DFT (r2SCAN) run on BaCO3 (space group Imm2) (remark: without LO-TO splitting) finished: highest-frequency Γ mode without LO–TO splitting = 1435 1/cm; vs measured: BaCO3 (Pnma): highest zone-centre phonon 1520 cm⁻¹ (unpolarised Raman)
DFT (r2SCAN) run on Ag2GeSe2Te (space group Cmc21) (remark: without LO-TO splitting) finished: highest-frequency Γ mode without LO–TO splitting = 282 1/cm
SG4 run on cubic perovskite YbCsCl3 (space group Pm-3m) (remark: without LO-TO splitting) finished: highest-frequency Γ mode without LO–TO splitting = 232 1/cm
DFT (r2SCAN) run on Al3P2As (space group C222), external pressure of 1.5 GPa (remark: without LO-TO splitting) finished: highest-frequency Γ mode without LO–TO splitting = 455 1/cm
PET-OMat-S (machine-learned potential) run on Ti4GeSiC2 (space group P-6m2) (remark: without LO-TO splitting) finished: highest-frequency Γ mode without LO–TO splitting = 628 1/cm
DFT-PBEsol run on SnPtZr (space group F-43m), +1.5% axial strain in the [001] direction (remark: without LO-TO splitting) finished: highest-frequency Γ mode without LO–TO splitting = 194 1/cm
DFT-PBEsol run on TlNi5 (space group Cmmm) (remark: without LO-TO splitting) finished: highest-frequency Γ mode without LO–TO splitting = 260 1/cm
r2SCAN+rVV10 run on ruthenium(III) bromide (space group C2/m) (remark: without LO-TO splitting) finished: highest-frequency Γ mode without LO–TO splitting = 242 1/cm